Computed values

Calculations on hexagonal V4GaSiC2 (space group P-6m2) with DFT-HSE06 yield an elastic constant C33 of 340.0 GPa, an elastic constant C44 of 188.8 GPa, a Poisson's ratio (Hill average) of 0.249, a longitudinal speed of sound in a polycrystal of 8.022 km/s, a transverse speed of sound in a polycrystal of 4.636 km/s and an elastic Debye temperature of 683.3 K.

Calculations on cubic MgTiF6 (space group Fm-3m) with DFT-HSE06 yield a volume of 14.2 Å³ per atom.

Calculations on tetragonal CaAuZn2Si (space group I4mm) (-3.6% [100] uniaxial strain) with r²SCAN+SOC yield a volume of 18.3 Å³ per atom.

With PET-OMAD-S (machine-learned potential), we obtain for tetragonal TaS4 (space group P4/mcc) a shear modulus (Hill average) of 53.14 GPa, a Young's modulus (Hill average) of 124.8 GPa, an elastic constant C11 of 164.7 GPa, an elastic constant C12 of 20.61 GPa, an elastic constant C13 of 20.66 GPa and an elastic constant C33 of 125.0 GPa.

With DFT-r2SCAN, we obtain for tetragonal Zr4Ag (space group I4/mmm) a resistivity times mean free path, ρλ (along c) of 24.16 10⁻¹⁶ Ω m².

With evGW0@r²SCAN, we obtain for orthorhombic HgBe3S2Se2 (space group Pmm2) a calculated smallest direct gap of 2.824 eV.

Calculations on monoclinic MgZn5S2Te4 (space group Cm) with DFT-PBEsol yield a transverse speed of sound in a polycrystal of 2.172 km/s and an elastic Debye temperature of 246.0 K.

With TASK, we obtain for Al2Ga3Sb2As3 (space group Cm) a calculated band gap of 1.42 eV.

With HSE03, we obtain for MgGeP2 (space group P-4m2) a calculated smallest direct gap of 0.904 eV. Experimentally, MgGeP2 (sphalerite, F-43m) has a band gap of 2.0 eV.

With PET-MAD-S 1.6 (machine-learned potential), we obtain for rhombohedral ScNaSSe (space group R3m) (remark: doubtful: the cell is unstable against strain in DFT) an elastic constant C11 of 88.65 GPa, an elastic constant C12 of 25.11 GPa, an elastic constant C13 of 20.62 GPa, an elastic constant C33 of 103.2 GPa and an elastic constant C44 of -11.23 GPa.

Calculations on rhombohedral MgLaAg2 (space group R-3m) with DFT (LDA) yield a volume of 22.4 Å³ per atom.

Calculations on cubic TaIrSi (space group F-43m) (-2.25% (001) biaxial strain, out-of-plane dimension fixed) with DFT-r2SCAN yield an energy relative to the unstrained cell of 29.41 meV/atom and a mean in-plane stress, positive in tension of -12.65 GPa.

With DFT (LDA), we obtain for trigonal Al3AsSb2 (space group P3m1) a hole mass (harmonic mean over directions) of 0.175 m_e.

Calculations on tetragonal FeAg2Cu (space group P4/mmm) with DFT-PBEsol yield an energy of formation of 0.27 eV per atom.

Calculations on BaAl2Ge2 (space group I4/mmm) with DFT-PBEsol yield a resistivity from phonons at 300 K (in the basal plane) of 23.80 μΩ cm, a resistivity from phonons at 300 K (along c) of 24.96 μΩ cm, an electron-phonon coupling constant λ of 0.298 and an electrons' mean free path at 300 K of 12.16 nm.

Calculations on tetragonal CaCuTeF (space group P4/nmm) (+1.5% (001) biaxial strain, out-of-plane dimension fixed) with SevenNet-0 (machine-learned potential) (remark: without LO-TO splitting) yield a top optical phonon of 249 cm⁻¹.

Calculations on triclinic ZnGa2STe2Se (space group P1) (+0.8% isotropic strain within the (100) plane) with DFT-r2SCAN (remark: without LO-TO splitting) yield a top optical phonon of 314 cm⁻¹.

With SevenNet-0 (machine-learned potential), we obtain for orthorhombic MgZn3O2S2 (space group Pmm2) (remark: doubtful: the cell and its end members may not have kept one structure) an energy of mixing from Mg2OS and Zn2OS in the Pmmn structure of -40.50 meV/atom.

Calculations on monoclinic Rb2BaCd2O4 (space group C2/m) with DFT (LDA) yield a volume of 19.9 Å³ per atom.

Calculations on tetragonal BePbZnCdS4 (space group I-4) with DFT-PBEsol yield a mean electron mass of 0.51 electron masses.

With DFT-HSE06, we obtain for tetragonal FeCoNi2 (space group P4/mmm) (+1% isotropic strain within the (001) plane) (remark: without LO-TO splitting) a top optical phonon of 295 cm⁻¹.

With DFT-r2SCAN, we obtain for CoNiAl2 (space group Cm) a volume of 11.8 Å³ per atom.

Calculations on monoclinic WNi2Pt2 (space group C2/m) with PET-OMat-S (machine-learned potential) yield a bulk modulus of 244 GPa.

With HISS, we obtain for hexagonal Zr2NbC (space group P-6m2) a volume of 17.4 Å³ per atom.

With HSE06+BSE, we obtain for RbCaAuS2 (space group Cmme) a binding energy of the lowest direct exciton of 0.788 eV, an energy of the lowest bright exciton of 2.978 eV and a refractive index at 589 nm with excitons of 2.309.

With PET-OMAD-S (machine-learned potential), we obtain for LiTiRhGe (space group F-43m) a longitudinal speed of sound in a polycrystal of 5.669 km/s, a transverse speed of sound in a polycrystal of 2.971 km/s and an elastic Debye temperature of 416.2 K.

With DFT-r2SCAN, we obtain for rhombohedral V2Mo3 (space group R-3m) (remark: without LO-TO splitting) a top optical phonon of 273 cm⁻¹.

Calculations on cubic NbIr3 (space group Pm-3m) (+1% [111] uniaxial strain) with DFT-r2SCAN yield a density of states within about 0.2 eV of the Fermi level of 0.349 states/eV per atom, a mean Fermi velocity of 6.519 10⁵ m/s, an energy relative to the unstrained cell of 2.855 meV/atom and a uniaxial stress, positive in tension of 6.123 GPa.

Calculations on orthorhombic Ag2ZnSiS2Se2 (space group Fmm2) with DFT (LDA) yield a calculated smallest direct gap of 0.473 eV.

With DFT-HSE06, we obtain for monoclinic InGa2PSb2 (space group Cm) (in the InGa2AsSb2 lattice) a calculated smallest direct gap of 0.260 eV.

Calculations on orthorhombic ZnGeAs2 (space group Pna2_1) with PET-OMat-S (machine-learned potential) yield a volume of 23.6 Å³ per atom. In experiments on ZnGeAs2 (I-42d), the volume is 22.40 Å³/atom (diffraction).

With r²SCAN+SOC, we obtain for monoclinic VSnSSe3 (space group Cm) (in the ZrSnSSe3 lattice) a net moment of 0.17 μB per atom.